First-principles data

La4O4SeS (space group P-3m1, #164), start: r²SCAN; G0W0 from r2SCAN; minimum direct G0W0 band gap (r2SCAN starting point): 4.63 eV; lowest direct bandgap relative to the fundamental bandgap (one-shot GW from r2SCAN): 0.61 eV
Ga2TeSe2 (space group I41md, #109); G0W0 from r2SCAN; minimum direct G0W0 band gap (r2SCAN starting point): 3.19 eV; lowest direct bandgap relative to the fundamental bandgap (one-shot GW from r2SCAN): 0.18 eV
Na3PS4 (space group I-43m, #217); G0W0 from r2SCAN; minimum direct G0W0 band gap (r2SCAN starting point): 4.38 eV; lowest direct bandgap relative to the fundamental bandgap (one-shot GW from r2SCAN): 0.00 eV [experiment: Na3PS4 (P-421c): band gap = 4.05 eV (powder, UV-vis diffuse reflectance)]
NaTlB2S6 (space group P1), start: r²SCAN; G0W0 from r2SCAN; minimum direct G0W0 band gap (r2SCAN starting point): 3.82 eV; lowest direct bandgap relative to the fundamental bandgap (one-shot GW from r2SCAN): 0.42 eV
Na2CaTiS4 (space group P2, #3), start: r²SCAN; G0W0 from r2SCAN; minimum direct G0W0 band gap (r2SCAN starting point): 2.38 eV; lowest direct bandgap relative to the fundamental bandgap (one-shot GW from r2SCAN): 0.00 eV
BiClF2 (space group P-3m1, #164), start: r²SCAN; G0W0 from r2SCAN; minimum direct G0W0 band gap (r2SCAN starting point): 4.59 eV; lowest direct bandgap relative to the fundamental bandgap (one-shot GW from r2SCAN): 0.00 eV
pyrite-type MgSe2; G0W0 from r2SCAN; minimum direct G0W0 band gap (r2SCAN starting point): 3.41 eV; lowest direct bandgap relative to the fundamental bandgap (one-shot GW from r2SCAN): 0.16 eV
BaSrHf2O6 (space group Imm2, #44); G0W0 from r2SCAN; minimum direct G0W0 band gap (r2SCAN starting point): 6.16 eV; lowest direct bandgap relative to the fundamental bandgap (one-shot GW from r2SCAN): 0.12 eV
TiPN3 (space group Pmc21, #26), start: r²SCAN; G0W0 from r2SCAN; minimum direct G0W0 band gap (r2SCAN starting point): 2.41 eV; lowest direct bandgap relative to the fundamental bandgap (one-shot GW from r2SCAN): 0.54 eV
Ir2S3 (space group Pbcn); G0W0 from r2SCAN; minimum direct G0W0 band gap (r2SCAN starting point): 1.60 eV; lowest direct bandgap relative to the fundamental bandgap (one-shot GW from r2SCAN): 0.07 eV
K2Be2TeS4 (space group C2/m, #12), start: r²SCAN; G0W0 from r2SCAN; minimum direct G0W0 band gap (r2SCAN starting point): 3.29 eV; lowest direct bandgap relative to the fundamental bandgap (one-shot GW from r2SCAN): 0.13 eV
Ra2LaTaO6 (space group I4/m); G0W0 from r2SCAN; minimum direct G0W0 band gap (r2SCAN starting point): 5.38 eV; lowest direct bandgap relative to the fundamental bandgap (one-shot GW from r2SCAN): 0.07 eV
NaIrS2 (space group Fd-3m), start: r²SCAN; G0W0 from r2SCAN; minimum direct G0W0 band gap (r2SCAN starting point): 2.28 eV; lowest direct bandgap relative to the fundamental bandgap (one-shot GW from r2SCAN): 0.03 eV
KY2PS2 (space group P-3m1, #164); G0W0 from r2SCAN; minimum direct G0W0 band gap (r2SCAN starting point): 2.81 eV; lowest direct bandgap relative to the fundamental bandgap (one-shot GW from r2SCAN): 0.87 eV
Ba2LuTaO6 (space group Fm-3m); G0W0 from r2SCAN; minimum direct G0W0 band gap (r2SCAN starting point): 5.53 eV; lowest direct bandgap relative to the fundamental bandgap (one-shot GW from r2SCAN): 0.03 eV
Na2LiSb (space group P63/mmc, #194), start: r²SCAN; G0W0 from r2SCAN; minimum direct G0W0 band gap (r2SCAN starting point): 1.83 eV; lowest direct bandgap relative to the fundamental bandgap (one-shot GW from r2SCAN): 0.00 eV
GaOCl (space group Pca21, #29); G0W0 from r2SCAN; minimum direct G0W0 band gap (r2SCAN starting point): 6.04 eV; lowest direct bandgap relative to the fundamental bandgap (one-shot GW from r2SCAN): 0.00 eV
BaGa2SnSe6 (space group P1, #1); G0W0 from r2SCAN; minimum direct G0W0 band gap (r2SCAN starting point): 2.92 eV; lowest direct bandgap relative to the fundamental bandgap (one-shot GW from r2SCAN): 0.00 eV [experiment: BaGa2SnSe6 (trigonal, R3): band gap = 1.95 eV]
ScCl3 (space group P63/mcm, #193), start: r²SCAN; G0W0 from r2SCAN; minimum direct G0W0 band gap (r2SCAN starting point): 5.90 eV; lowest direct bandgap relative to the fundamental bandgap (one-shot GW from r2SCAN): 0.00 eV
Ge3As2Te6 (space group R-3m, #166); G0W0 from r2SCAN; minimum direct G0W0 band gap (r2SCAN starting point): 0.29 eV; lowest direct bandgap relative to the fundamental bandgap (one-shot GW from r2SCAN): 0.03 eV
Na2Nb4O11 (space group Cmm2, #35); G0W0 from r2SCAN; minimum direct G0W0 band gap (r2SCAN starting point): 4.60 eV; lowest direct bandgap relative to the fundamental bandgap (one-shot GW from r2SCAN): 1.01 eV [experiment: Na2Nb4O11 (C2/c): band gap = 3.6 eV (powder)]
BiPO4 (space group C2, #5), start: r²SCAN; G0W0 from r2SCAN; minimum direct G0W0 band gap (r2SCAN starting point): 5.91 eV; lowest direct bandgap relative to the fundamental bandgap (one-shot GW from r2SCAN): 0.00 eV
RbHClF (space group Ima2, #46); G0W0 from r2SCAN; minimum direct G0W0 band gap (r2SCAN starting point): 8.62 eV; lowest direct bandgap relative to the fundamental bandgap (one-shot GW from r2SCAN): 0.00 eV
RbMoO3F (space group Cm, #8), start: r²SCAN; G0W0 from r2SCAN; minimum direct G0W0 band gap (r2SCAN starting point): 5.18 eV; lowest direct bandgap relative to the fundamental bandgap (one-shot GW from r2SCAN): 1.13 eV
KAlTiO4 (space group Pnn2, #34), start: r²SCAN; G0W0 from r2SCAN; minimum direct G0W0 band gap (r2SCAN starting point): 7.75 eV; lowest direct bandgap relative to the fundamental bandgap (one-shot GW from r2SCAN): 0.07 eV
PtO2 (space group Pnma, #62); G0W0 from r2SCAN; minimum direct G0W0 band gap (r2SCAN starting point): 2.18 eV; lowest direct bandgap relative to the fundamental bandgap (one-shot GW from r2SCAN): 0.23 eV
1T-ZrS2 (space group P-3m1, #164), start: r²SCAN; G0W0 from r2SCAN; minimum direct G0W0 band gap (r2SCAN starting point): 2.80 eV; lowest direct bandgap relative to the fundamental bandgap (one-shot GW from r2SCAN): 0.65 eV
CdZnGe2As4 (space group I-4), start: r²SCAN; G0W0 from r2SCAN; minimum direct G0W0 band gap (r2SCAN starting point): 0.62 eV; lowest direct bandgap relative to the fundamental bandgap (one-shot GW from r2SCAN): 0.00 eV
rhombohedral CsGeBr3, start: r²SCAN; G0W0 from r2SCAN; minimum direct G0W0 band gap (r2SCAN starting point): 2.76 eV; lowest direct bandgap relative to the fundamental bandgap (one-shot GW from r2SCAN): 0.00 eV
ScTaO4 (space group I41md, #109), start: r²SCAN; G0W0 from r2SCAN; minimum direct G0W0 band gap (r2SCAN starting point): 5.46 eV; lowest direct bandgap relative to the fundamental bandgap (one-shot GW from r2SCAN): 0.26 eV
NaSnAs (space group P63mc); G0W0 from r2SCAN; minimum direct G0W0 band gap (r2SCAN starting point): 1.24 eV; lowest direct bandgap relative to the fundamental bandgap (one-shot GW from r2SCAN): 0.24 eV [experiment: smallest direct gap = 0.76 eV (powder, diffuse reflectance)]
LaAs2 (space group Cc, #9), start: r²SCAN; G0W0 from r2SCAN; minimum direct G0W0 band gap (r2SCAN starting point): 1.39 eV; lowest direct bandgap relative to the fundamental bandgap (one-shot GW from r2SCAN): 0.29 eV